crystal; space group; system; functional; remark; result; measured
trigonal Lu2CN2O2; P-3m1; -; SevenNet-l3i5 (machine-learned potential); without LO-TO splitting; ω_max(Γ) 2204 1/cm; -
trigonal Ga3Al3P4N2; P3m1; -2.4% biaxial strain in the (11-20) plane; GGA-PBEsol; -; "energy relative to the unstrained structure 13.55 meV atom⁻¹; direction-averaged in-plane stress σ_ip (positive for tension) -5.527 GPa"; -
triclinic Ru2PdNiSiGe3; P1; P1 order with 17% unlike pairs; PET-OMat-S (machine-learned potential); doubtful: a label or description may not fit the structure that was computed; energy relative to the Cm ordering -7.051 meV atom⁻¹; -
LuAu2; P6/mmm; +3.6% uniaxial strain along [0001], other dimensions held; OFR2; -; "mean density of states in a window of roughly ±0.2 eV centred on E_F 0.574 states/eV per atom; Fermi velocity averaged over the Fermi surface 6.052 10⁵ m/s; σ (uniaxial, tension positive) 3.985 GPa"; -
SnZrO3; P4mm; -1% uniaxial strain along [110]; r²SCAN; -; directional harmonic mean hole mass ⟨1/m_h*⟩⁻¹ 0.535 mₑ; -
orthorhombic PbSiGe2; Pmm2; +1.5% biaxial strain in the (001) plane; HSE; -; cell volume per atom 26.5 Å³ per atom; -
orthorhombic Bi2GeO5; Cmc2_1; -2% biaxial strain in the (100) plane; GGA-PBEsol; -; cell volume per atom 14.1 Å³ per atom; unstrained Bi2GeO5 (Cmc21): volume 14.46 Å³/atom (diffraction)
orthorhombic W2Si3C5; Imm2; +1.5% uniaxial strain along [010]; GGA-PBEsol; -; calculated bandgap 0.00 eV; -
orthorhombic Ta3SnC; Cmcm; -; r²SCAN; -; "theoretical density 13.93 g/cm^3; mean nearest-neighbour (NN) spacing 2.317 Å; unit-cell edge length a 3.253 Å; unit cell dimension b 11.56 Å; c lattice constant 8.542 Å; mean Sn-site bond distance (CN = 8) 2.877 Å"; -
AgZrP2; P4/nmm; -; MACE-MPA-0 (machine-learned potential); -; lowest optical-branch frequency at the BZ center (negative for an imaginary mode) -56.77 1/cm; -
tetragonal SrNbAsO2; P4/mmm; -; MACE-MPA-0 (machine-learned potential); -; "elastic constant C44 26.47 GPa; Poisson's ratio (Voigt–Reuss–Hill average) 0.316; polycrystalline P-wave velocity 5.922 km s⁻¹; v_t (polycrystal) 3.074 km s⁻¹; Debye temperature derived from elastic moduli 393.3 K"; -
K2PdHg2Cl8; C2/m; -1.5% biaxial strain in the (100) plane; r²SCAN; doubtful; average electron effective mass 1.68 mₑ; -
trigonal Sn3S5Se; P3m1; -; SevenNet-l3i5 (machine-learned potential); doubtful: it includes the strain energy of another functional's geometry; enthalpy of formation -0.13 eV atom⁻¹; -
hexagonal BaAu2; P6/mmm; -; vdW-DF; -; enthalpy of formation -0.90 eV atom⁻¹; -
tetragonal Cu2AlBSe4; I-4; -; OFR2; -; average electron effective mass 0.15 mₑ; -
rhombohedral MnIr3O8; R-3m; -1% uniaxial strain along [11-20]; rev-vdW-DF2; -; cell volume per atom 11.7 Å³ per atom; -